Computed values

Calculations on the (11-20) Ca₂SbCl surface in #156 (6.9 Å slab) with HSE06@PBE yield a computed energy gap of 1.65 eV. Calculations on the (111) facet of diamond (carbon) (4.1 Å thick hydrogen-passivated film) with DFT (PBE) yield a VBM depth below vacuum of 4.04 eV. With SCAN, we obtain for rhombohedral tungsten(IV) sulfide a computed energy gap of 1.19 eV. Experiment gives it an optical gap of 2.07 eV (3R). With DFT (PBEsol), we obtain for the (010) surface of SrSO3 in P21/m (10.5 Å film) a computed lowest direct bandgap of 3.853 eV. With DFT-LDA, we obtain for the (100) SnGe surface in #51 (4.3 Å thick hydrogen-passivated film) (remark: doubtful: it includes the strain energy of another functional's geometry) a γ (relative to bulk and molecular H₂) of 0.327 J/m^2. With DFT (PBE), we obtain for lanthanum nickel borocarbide (LaNi₂B₂C) in #139 a DOS within ~0.4 eV of EF of 0.355 states/eV per atom. With r2SCAN meta-GGA, we obtain for HfZr₃S₈ in #21 a cell parameter a of 7.163 Å, a unit-cell parameter b of 11.17 Å, a c of 7.163 Å, a density of 4.105 g/cc, a mean distance to the closest neighbouring atom of 2.530 Å and a mean separation ⟨d⟩ between sulfur and its 3 closest neighbors of 2.542 Å. Calculations on Mg2SnBr6 in C2/m with PBE+D3(BJ) yield a formation energy from the elements of -1.47 eV per atom. With DFT-LDA, we obtain for the (11-20) surface of ferroelectric LiNbO3 in R3c (10.1 Å film) a mean distance to the closest neighbouring atom of 1.868 Å, a separation of the film's two opposite outermost atomic planes of 9.456 Å and a minimum interatomic distance of 1.761 Å. With DFT (PBE), we obtain for ScInSi₂O₇ in #5 an average ε∞ of 3.528 and an orientationally averaged refractive index in the long-wavelength limit of 1.878. Calculations on the (001) Mn₂CoO₃ surface in #71 (17.8 Å slab) with DFT (PBE) yield a WF of 3.38 eV. With GW (G0W0 from PBE), we obtain for luzonite-type InGa₃P₄ a computed energy gap of 1.71 eV. Calculations on the (110) HfOs surface in #221 (4.6 Å slab) with DFT (PBEsol) yield a WF of 4.41 eV. Calculations on Ga₂AlInO₆ in #8 with PBE0 yield a computed energy gap of 4.56 eV. With DFT (PBEsol), we obtain for the (110) facet of tantalum monophosphide (TaP) in #109 (4.7 Å slab) a surface energy of 2.33 J/m^2. With PBE+D3(BJ), we obtain for a neutral Ti vacancy defect (VTi) in titanium disulphide (TiS₂) in #164 (27-site supercell) an average outward displacement of the defect's nearest neighbors of 0.037 Å and a largest displacement of a host atom of 0.055 Å. Calculations on the (100) surface of Sc2AlN3 in Cmc21 (5.3 Å film) with DFT-LDA (remark: doubtful: it includes the strain energy of another functional's geometry) yield a surface energy of 1.79 J/m^2. With DFT (PBEsol), we obtain for a Cl atom occupying a S lattice site (ClS) in RbLiS in #129 (1 out of 8) a substitution energy E_sub of 0.16 eV. With optB86b-vdW, we obtain for the (100) SnSi₂Ge₃ surface in #119 (8.1 Å thick hydrogen-passivated film) (remark: doubtful: it includes the strain energy of another functional's geometry) a γ (relative to bulk and molecular H₂) of 0.442 J/m^2. Calculations on a S atom occupying a Se lattice site (SSe) (site 1 of 2) in gamma-indium(II) selenide (1 out of 14) with PBE+D3(BJ) yield a substitution energy E_sub of -0.20 eV. With DFT (PBE), we obtain for double perovskite La₂CoRuO₆ a computed energy gap of 0.00 eV. With DFT (PBEsol), we obtain for Sn substituting for Zn (site 3 of 3) in MgZn3O4 in Cm (1 in 18) a cell parameter a of 11.88 Å, a unit-cell parameter b of 3.268 Å, a c of 5.629 Å, an avg. dopant–NN distance (4 neighbors) of 2.180 Å and an atomic volume change ΔΩ/Ω0 of 2.076 %. With PBE+D3(BJ), we obtain for a sheet of SnGeSb4Te8 in Cm (2 layers) (remark: doubtful) a WF of 4.95 eV. Calculations on the (100) surface of BaZrGe2 in Pmn21 (5.8 Å film) with DFT (PBE) (remark: doubtful: it includes the strain energy of another functional's geometry) yield a surface energy of 0.45 J/m^2. Calculations on zincblende aluminium nitride with PET-OMAD-S (machine-learned potential) yield an atomic volume of 10.5 Å3/atom. Experiment gives AlN (P63mc) a volume of 10.43 Å³/atom (diffraction). Calculations on a Si atom occupying a N lattice site (SiN) in wurtzite gallium mononitride (1 out of 18) with PBE+D3(BJ) (remark: doubtful: it includes the strain energy of another functional's geometry) yield a substitution energy E_sub of 5.32 eV. Calculations on B substituting for Ge (next to 4 Ge) in SnGe2 in P3m1 (1 in 16) with DFT (PBEsol) yield a substitution energy E_sub of 1.39 eV. With r2SCAN meta-GGA, we obtain for an Al atom occupying a Be lattice site (AlBe) in CsCl-type BeCo (1 out of 16) a DOS within ~0.4 eV of EF of 0.702 states/eV per atom, a spin polarization ratio near the Fermi energy of -39.66 % and a largest atomic spin magnetic moment of 0.939 Bohr magnetons. Calculations on InAlAs2 in Cm with r2SCAN meta-GGA yield a harmonic mean of the directional hole effective masses of 0.210 m0. Calculations on the (111) cubic disilver oxide surface (5.4 Å slab) with WC (remark: doubtful: it includes the strain energy of another functional's geometry) yield a surface energy of 0.67 J/m^2. Calculations on Al substituting for B in LaB6 in Pm-3m (1 in 24) with PET-OMat-S (machine-learned potential) yield a substitution energy E_sub of 3.55 eV. Calculations on a neutral native Nb interstitial (Nbᵢ) in niobium diarsenide (NbAs₂) in #12 (As-rich case, periodic cell with 36 atoms) with DFT (PBE) (remark: doubtful) yield a defect formation enthalpy ΔHf of 3.91 eV.